HSEsol gives ordered AlSb0.5As0.5 (space group #31) a computed bandgap of 1.31 eV.
r²SCAN gives B2 Ca1 Ge1 O6 (space group #15) a computed bandgap of 4.64 eV.
r²SCAN gives Cu6 F42 Hf1 Mn1 Sb6 (space group #2) a computed bandgap of 0.00 eV.
r2SCANh predicts that α-MoTe2 has a computed bandgap of 1.45 eV. Measurements on it find a band gap of 0.96 eV (2H (alpha), 77 K, scanning tunneling spectroscopy).